Simulation summary

Within r2SCAN+rVV10, hexagonal MnSTe [P-6m2] (remark: not the ground state) is found to have a calculated bandgap energy of 0.00 eV.
Within DFT-PBEsol, monoclinic Ni<sub>8</sub>Fe<sub>2</sub>Mn [C2/m] (uniaxial [100] strain of +1.2%) is found to have a cell length a of 12.74 Å, a cell length b of 3.479 Å, a lattice parameter c of 5.538 Å, a ρ<sub>calc</sub> of 8.924 g cm⁻³, an average nearest-neighbor distance of 2.449 Å and a minimum first-shell distance around Fe of 2.438 Å.
Within HISS, triclinic GaAlZn<sub>2</sub>Ag<sub>2</sub>Se<sub>6</sub> [P1] is found to have a conduction-band effective mass of 0.16 m_0.
monoclinic MnCu<sub>2</sub>SiS<sub>3</sub>Se [Cm] (P = 2.5 GPa) was studied in DFT-PBEsol, where its maximum spin magnetic moment on a single atom equals 4.075 μB.
Within DFT-HSE06, La2Zn5Al3 [P-4m2] (at 1.5 GPa) is found to have a calculated bandgap energy of 0.00 eV.
Within DFT-HSE06, rhombohedral Sn<sub>6</sub>AuCu<sub>3</sub> [R-3m] is found to have a mean atomic volume of 21.7 Å³/atom.
Within GAM, SrPbF6 [R-3] (on the lattice of SrSnF6) is found to have a conduction-band effective mass of 1.04 m_0.
When CoLaGe3 (I4mm) is measured, the volume is 18.67 Å³/atom (diffraction). Within DFT (LDA), tetragonal CoLaGe<sub>3</sub> [I4mm] is found to have a mean atomic volume of 17.7 Å³/atom.
cubic Pd<sub>7</sub>Ge [Fm-3m] ((001) biaxial strain, ε = -1.2%) was studied in optB88-vdW, where its electronic DOS in a window of about ±0.2 eV centered on the Fermi energy equals 1.289 states/eV per atom.
Hg2Tl4SeS [P2/m] was studied in MACE-MPA-0 (machine-learned potential) (remark: doubtful: it relaxed to a cell whose proportions differ from the given one's by over 8%), where its ΔH<sub>f</sub> equals -0.27 eV/atom.
Within DFT-r2SCAN, rhombohedral CuCo<sub>9</sub>WTi [R3m] (remark: doubtful) is found to have a ρ<sub>calc</sub> of 10.07 g cm⁻³, an average nearest-neighbor distance of 2.484 Å, a cell length a of 5.046 Å, a lattice parameter c of 18.52 Å and an average nearest-neighbor distance at the 12-coordinate Ti site of 2.536 Å.
Within DFT-r2SCAN, tetragonal Ni<sub>2</sub>RuTi<sub>2</sub>Si<sub>5</sub> [P4/mmm] is found to have an electronic DOS in a window of about ±0.2 eV centered on the Fermi energy of 0.483 states/eV per atom.
W3Co3Pt2 [Pmm2] was studied in EAM (force field), where its lowest zone-center optical phonon frequency (negative if imaginary) equals 52.71 1/cm.
hexagonal BiZr<sub>2</sub>N [P6<sub>3</sub>/mmc] (keeping the Zr<sub>2</sub>InN lattice) was studied in DFT-r2SCAN, where its electronic DOS in a window of about ±0.2 eV centered on the Fermi energy equals 0.497 states/eV per atom.
Within MACE-MPA-0 (machine-learned potential), monoclinic Fe<sub>9</sub>Ge [C2/m] ([001] axis strained by +2.4%, remaining dimensions unchanged) is found to have an E(ε) − E(0) of 7.537 meV atom⁻¹ and a uniaxial stress (+ tensile, − compressive) of 8.136 GPa.
Within DFT-PBEsol, hexagonal GaTi<sub>4</sub>C<sub>2</sub>O [P-6m2] is found to have a C33 of 355.1 GPa, a C44 of 124.0 GPa, a Poisson's ratio (Voigt–Reuss–Hill average) of 0.207, a longitudinal wave speed c<sub>L</sub> in a polycrystal of 8.236 km/s, a shear sound speed (polycrystalline) of 5.007 km/s and an elastic Debye temperature θ<sub>D</sub> of 729.4 K.